Q: What does HSE06 hybrid DFT give for monoclinic Cu2MnSiS3Se (space group Cm) (at 5 GPa)?
A: The distance from selenium to the furthest atom in its first coordination sphere is 2.515 Å and the ΔV/V0 is -5.815 %.

Task: estimate the r2SCAN meta-GGA result for rhombohedral Mg4Ge3Se5Te2 (space group R3m) (-3% biaxial strain in the (0001) plane, other dimensions held).
Answer: effective mass of electrons 0.26 m_0

Q: What does PET-OMat-S (machine-learned potential) give for B2 NiMn (space group Pm-3m) (-2% uniaxial strain along [001])?
A: The atomic volume is 12.3 Å3/atom.
In experiments on unstrained NiMn (Pm-3m), the volume is 13.23 Å³/atom (diffraction).

Q: What does RS-DDH give for Pb2TiO4 (space group I4/mmm) (at 6 GPa)?
A: The calculated electronic band gap is 2.21 eV.